DFT results

orthorhombic AlBN2(010) in Pmc2_1, #26, t_film = 5.0 Å
functional: PBEsol
theoretical minimum direct band gap: 1.904 eV

rhombohedral ordered Mg0.5Zn0.5O(11-20) in R3m, #160, t_film = 6.5 Å
functional: PBEsol
theoretical minimum direct band gap: 2.248 eV
measured: Mg0.5Zn0.5O (alloy, P63mc): band gap = 4.5 eV (film)

YNbO4 in P21, (100) surface, 15.3 Å film
functional: HSE06+D3(BJ)-ATM
theoretical minimum direct band gap: 4.083 eV
measured: bulk YNbO4 (C2/c): band gap = 4.1 eV (powder, absorption edge and luminescence excitation)

HfZrO4 in Pc, (010) surface, 5.3 Å film
functional: PBE
theoretical minimum direct band gap: 3.945 eV

orthorhombic K2PtS2 (potassium platinum sulfide) in Immm, #71, (010) slab, t_film = 13.7 Å
functional: PBE
theoretical minimum direct band gap: 1.136 eV

rhombohedral Sb2SSeTe in R3m, #160
functional: PBE+D3(BJ)
theoretical minimum direct band gap: 0.457 eV

monoclinic HfSn2SSe5 in Cm, #8, two-dimensional (2D) nanosheet, layer number N = 1
functional: HSE06@PBE
theoretical minimum direct band gap: 1.544 eV

trigonal MgCd2O3 (magnesium cadmium oxide) in P3m1, #156, (11-20) slab, t_film = 3.5 Å
functional: HSE06
theoretical minimum direct band gap: 3.116 eV

monoclinic Ge4NF4Cl in Cm, #8, two-dimensional (2D) nanosheet, layer number N = 1
functional: HSE06@PBE
theoretical minimum direct band gap: 4.367 eV

CdPSe3 in R-3, sheet, 1 layer
functional: HSE06
theoretical minimum direct band gap: 2.653 eV

Hf3S5Se in R3
functional: HSE06@PBE
theoretical minimum direct band gap: 2.401 eV
measured: Hf3S5Se (alloy, P-3m1): band gap = 1.73 eV (300 K, optical absorption edge)

SnS in Pnma, (110) surface, 7.5 Å film
functional: WC
theoretical minimum direct band gap: 1.068 eV
measured: bulk SnS (orthorhombic, Pnma): smallest direct gap = 1.3 eV

chalcopyrite CuInSe2 in I-42d, (110) surface, 6.1 Å film
functional: PBEsol
theoretical minimum direct band gap: 0.946 eV
measured: bulk CuInSe2 (I-42d): band gap = 1.0 eV

epsilon-InSe in P-6m2, #187, two-dimensional (2D) nanosheet, 3 ML
functional: LDA
theoretical minimum direct band gap: 0.682 eV
measured: InSe (P-6m2): optical gap = 1.9 eV (film, 2 layers, 300 K, photoluminescence)

Li2AgAlN2 in Pmn21, (100) surface, 9.7 Å film
functional: HSE06@PBE
remark: doubtful: the cells may differ in a second way, such as a distortion that only some of them made, so their differences needn't come from the stated change
theoretical minimum direct band gap: 1.898 eV

rhombohedral PbSnSSe in R3m, #160
functional: r2SCAN+rVV10
remark: doubtful: the gap is so narrow that the bands may be crossed or inverted
theoretical minimum direct band gap: 0.090 eV

Sb2Se3 in Pnma, sheet, 1 layer
functional: RPBE+D3
theoretical minimum direct band gap: 0.940 eV
measured: bulk Sb2Se3 (orthorhombic, Pnma): smallest direct gap = 1.17 eV (298 K)

ZrO2, (100) film, about 9 Å thick, with Sn for the outermost Zr
functional: WC
theoretical minimum direct band gap: 0.827 eV

monoclinic WMoS3Se in Cm, #8
functional: rev-vdW-DF2
theoretical minimum direct band gap: 1.524 eV

Pb5S2Se3 in I4/mmm
functional: PBE
theoretical minimum direct band gap: 0.271 eV

beta-TaNO(010), t_film = 5.1 Å
functional: HSE06@PBE
theoretical minimum direct band gap: 1.807 eV
measured: bulk TaNO (P21/c): smallest direct gap = 2.67 eV (powder, optical)

tetragonal BaZnPF(100) in P4/nmm, #129, t_film = 8.3 Å
functional: HSE06@PBE
theoretical minimum direct band gap: 1.953 eV

monoclinic SnGeSeTe in Pm, #6
functional: HSE06@PBE
theoretical minimum direct band gap: 0.983 eV

γ-CuI in F-43m
functional: HSE06+D3(BJ)
theoretical minimum direct band gap: 2.695 eV
measured: band gap = 3.1 eV (zincblende)